- Pd4Au3In [I4/mmm]: r2SCAN meta-GGA bulk modulus B0 161 GPa
- Li5Sc4TiIr4TlSn5 [I-4]: r2SCANh, of the electrons alone, at long wavelengths refractive index 4.215, birefringence magnitude 0.001
- Sm2LuSi6N11 [P4bm]: r2SCAN meta-GGA ρ_calc 5.56 g/cm^3
- gallium [Pnnm]: DFT (PBEsol) V/N 19.0 A^3/atom [lab value: Ga (Cmcm): volume 18.63 Å³/atom (220 K, diffraction)]
- tungsten diboride [R-3m]: optB86b-vdW magnetization M 0.00 μB/atom
- BaCa2Cd4Zn2P6 [C2/m]: r2SCAN meta-GGA ΔEf -0.73 eV atom⁻¹
- MgNiO2 [P4/mmm], temperature: 300: r2SCAN+U four-phonon contribution to the total scattering rate of heat-carrying phonons at room temperature (BTE, r2SCAN+U) 7.1 %, Λ50 (r2SCAN+U phonon BTE, 300 K) 288.3 nm
- Zr3GeN2 (10-12) [P63/mmc]: r2SCAN meta-GGA workfunction 3.55 eV
- BaSrPH (102) [P21/c]: r2SCAN+rVV10 valence band maximum below the vacuum level 3.16 eV
- rhenium disilicide [P6222]: r2SCAN meta-GGA magnetization M 0.00 μB/atom
- Rb6MnInO6 [P21], temperature: 300: Boltzmann equation in PET-OMat, on a structure that the potential relaxed and DFT didn't MLIP-predicted mean relative line width of the phonon modes at room temperature from the Peierls-Boltzmann equation 7.41 %, κC/(κP + κC) at room temperature (phonon BTE, ML potential) 54.96 %, 4-phonon scattering normalised by total scattering for heat-transporting modes at room temperature (phonon Boltzmann equation, MLFF) 18.2 %, phonon mean-free-path at a normalised accumulated thermal conductivity of 0.5 at room temperature (Peierls–Boltzmann equation, ML interatomic potential) 3.6 nm
- Cu6CdZn5 [P-3m1]: r2SCAN meta-GGA bulk modulus B0 125 GPa
- gallium vanadate [P-1]: HSE06 hybrid DFT calculated band gap 3.37 eV
- LiHoMgWN4 [Pna21]: r2SCAN meta-GGA clamped-ion dielectric permittivity ε(∞) 5.19, lowest optical phonon frequency at Γ 48 cm-1, maximum zone-center phonon frequency with LO-TO splitting 904 cm-1, mean infrared-active phonon frequency 295 cm-1
- Cs4MgCd2BeAu4Te8 [C222]: r2SCANh (remark: without LO-TO splitting) highest-frequency Γ mode without LO–TO splitting 388 cm-1
- germanium selenide [R3m]: r2SCAN+rVV10 V/N 24.4 A^3/atom [lab value: GeSe (Pnma): volume 22.91 Å³/atom (diffraction)]
- Cu2ZnSiTe4 [I-4]: r2SCAN meta-GGA ΔEf -0.23 eV atom⁻¹
- SiSe2 [I-42d]: r2SCAN+rVV10 bulk modulus B0 28 GPa
- MgCdZnAs2 [I41/acd]: r2SCAN meta-GGA magnetization M 0.00 μB/atom
- BiTa3O10 [Pmm2]: r2SCANh magnetization M 0.00 μB/atom
- Sm6MoO12 [R-3], (21-31) surface: r2SCAN meta-GGA surface energy per unit area 0.85 J/m²
- CoAl3O6 [R3]: r2SCAN meta-GGA V/N 8.5 A^3/atom
- Li3CrF6 [R3]: HSE06 hybrid DFT calculated band gap 6.03 eV
- YMgAl [P63/mmc]: DFT (PBEsol) ΔEf -0.28 eV atom⁻¹
- Ti16O31 [Cm]: r2SCAN+U magnetization M 0.00 μB/atom
- MnCoSn [Pmmn], non-spin-polarized: r2SCAN meta-GGA calculated band gap 0.00 eV
- ZrW2N4 [Cc]: r2SCAN, quasi-harmonic to first order mean linear thermal expansion coefficient at room temperature from r2SCAN 3.6 10⁻⁶/K, r²SCAN mean coefficient of linear thermal expansion (CLTE) between 300 and 1000 K 4.7 10⁻⁶/K, thermodynamic Gruneisen parameter γth at room temperature from the r2SCAN meta-GGA 1.17, r2SCAN thermal pressure coefficient at room temperature 2.93 MPa/K
- Mn5SiO12 [Cmmm]: r2SCAN+U bulk modulus B0 257 GPa
- Ta3Cu [Pm-3n]: r2SCAN meta-GGA ρ_calc 15.19 g/cm^3, energy relative to competing phases 121 meV/atom, E_coh 6.83 eV atom⁻¹, density of states at the Fermi level 1.26 per eV per atom
- LiZnGaGeP2S2 [P-421m], temperature: 300, mass of: Ga, mass: 115.0: Boltzmann equation in r2SCAN, with Ga's mass set to 115 average lattice thermal conductivity at room temperature (BTE, r2SCAN) with the atomic mass of one element changed 14.96 W/mK, lattice thermal conductivity along the most conductive direction at room temperature (BTE, r2SCAN, atomic mass of one element changed) 19.70 W/mK, κ_lat along the lowest-conductivity axis (T = 300 K, BTE, r²SCAN, mass of one atomic species changed) 5.48 W/mK, ratio of κph along the most conductive direction to that along the least conductive at room temperature with one element assigned a different mass (Boltzmann transport, r²SCAN meta-GGA) 3.60, r2SCAN BTE isotope-pure κph at room temperature, averaged over directions, with one element assigned a different mass 15.86 W/mK, r²SCAN BTE mode-averaged phonon linewidth normalized by frequency at room temperature with mass substitution on one element 0.74 %
- Ga3WMo3Se11 [P321]: r2SCAN+rVV10 magnetization M 0.00 μB/atom
- LiCuSi (210) [Pnma]: r2SCAN meta-GGA surface energy per unit area 0.72 J/m²